DFT results

ZrSnS3Se in P3m1, Ta substituting for Zr (site 2 of 2), 1 in 6 | RS-DDH (remark: doubtful) | calculated largest spacing between adjacent energy levels near the Fermi level 0.334 eV | net spin magnetic moment per cell 0.500 Bohr magnetons | maximum site-projected spin moment 0.130 Bohr magnetons
Al5 Ga1 N8 Sc2 in Cm, neutral Al-site vacancy (site 4 of 4), supercell of 64 atoms | DFT (PBEsol) | calculated largest spacing between adjacent energy levels near the Fermi level 2.518 eV | calculated occupied-unoccupied gap 0.493 eV
Br6 K2 Te1 in P2₁/c, Cl at the Br position (site 1 of 3), x_Cl = 8.33% | GW (G0W0 from PBE) | calculated largest spacing between adjacent energy levels near the Fermi level 3.981 eV | calculated occupied-unoccupied gap 3.981 eV; vs measured: undoped Br6 K2 Te1 (P21/c): optical gap 2.17 eV (optical)
baddeleyite-type TiO2 in P21/c, Sn substituting for Ti, 1 in 8 | DD-r2SCANH | calculated largest spacing between adjacent energy levels near the Fermi level 4.197 eV | calculated occupied-unoccupied gap 4.197 eV; vs measured: undoped TiO2 (anatase, I41/amd): band gap 3.2 eV (bulk)
Ca5 S6 Sr1 in C2/m, P at the S position (site 2 of 2), site fraction 1/24 | r2SCAN+rVV10 | calculated largest spacing between adjacent energy levels near the Fermi level 1.673 eV | calculated occupied-unoccupied gap 0.647 eV
Ge1 Si12 Sn1 in R3m, neutral Si on the Sn site, supercell of 56 atoms | MS-PBEl | calculated largest spacing between adjacent energy levels near the Fermi level 0.445 eV | calculated occupied-unoccupied gap 0.445 eV
Ge2 Hf1 O8 Ti1 in Imm2, neutral H interstitial defect, supercell of 24 atoms | DFT (PBEsol) | calculated largest spacing between adjacent energy levels near the Fermi level 2.007 eV | calculated occupied-unoccupied gap 0.000 eV
Ba1 O3 Ti1 in C222₁, Sc at the Ti position (site 2 of 2), site fraction 1/6 | HSE06 hybrid DFT | calculated largest spacing between adjacent energy levels near the Fermi level 1.762 eV | calculated occupied-unoccupied gap 1.368 eV | net spin magnetic moment per cell 1 Bohr magnetons | maximum site-projected spin moment 0.488 Bohr magnetons; vs measured: Ba1 O3 Ti1 (perovskite): band gap 3.2 eV (approximate, undoped)